Computed values

r2SCAN predicts that Ir2ZnAl(1 1 0) (Fm-3m) (film thickness 8.5 Å) has a work function of 5.0 eV. PET-OMAD-S (machine-learned potential) gives TiZn3 (P63/mmc) a volume of 14 Å³ per atom. Experimentally, TiZn3 (Pm-3m) has a volume of 15.20 Å³/atom (diffraction). HSE06 predicts that SrZnOTe(11-20) (P63mc) (film thickness 4.2 Å) has a mean distance to the nearest neighbour of 2.127 Å, a distance between the film's outermost nuclei of 2.898 Å and a shortest distance between two atoms of 1.829 Å. r²SCAN+rVV10 gives neutral Li_i in ScIn2CrS6 (R3) (40 atoms/cell) a net spin moment of the cell of 13 μB and a largest spin moment on one atom of 2.993 μB. LAK predicts that a neutral Nb-on-W antisite (next to 4 Nb and 4 W) in NbW3 (Fm-3m) (32-atom cell) has a density of states within about 0.4 eV of the Fermi level of 0.401 states/eV per atom. TM predicts that Fe_Sc in Sc2C (P-3m1) (substituted fraction x = 1/18) has a substitution energy of 1.7 eV. BLYP gives neutral N_i in HfTi5V2N4 (Pm) (36-atom supercell, elemental reference states) (remark: doubtful: it includes the strain energy of another functional's geometry) a defect formation energy of -2.1 eV. PBEsol gives neutral La_i in La3Te2S (P-3m1) (24 atoms/cell) a density of states within about 0.4 eV of the Fermi level of 0.603 states/eV per atom. LDA gives CsRbBr2F2(1 1 0) (I4mm) (film thickness 11.8 Å) an electron affinity of 3.5 eV. SG4 predicts that Cs2LiSb(0 1 0) (Cmcm) (film thickness 8.7 Å) (remark: doubtful: it includes the strain energy of another functional's geometry) has a surface energy of 0.3 J/m². TM gives the (100) surface of RbO8 (C2/m) (10.5 Å film) a density of states within about 0.2 eV of the Fermi level of 0.388 states/eV per atom. N12 predicts that MgAg5Zn (P4/mmm) has a density of states within about 0.4 eV of the Fermi level of 0.309 states/eV per atom. HISS predicts that Sc2Hf2N3 (C2/m) has a calculated band gap of 0.0 eV. TM predicts that neutral V_Se (site 2 of 6) in RaGa2SiSe6 (P1) (30 atoms/cell) has a calculated widest gap near the Fermi level of 2.243 eV and a calculated gap between filled and empty levels of 2.243 eV. HSE06 predicts that CsAsF4(1 0 0) (C2) (film thickness 19.0 Å) has a mean distance to the nearest neighbour of 2.023 Å, a distance between the film's outermost nuclei of 17.75 Å and a shortest distance between two atoms of 1.747 Å. r2SCAN predicts that Sb_Te in a sheet of HfZrS2Te2 (x_Sb = 25%) has a height between the outermost atoms of 3.868 Å, a mean distance from the doped site to its 3 nearest neighbours of 2.912 Å and a change in area per atom of -1.953 %.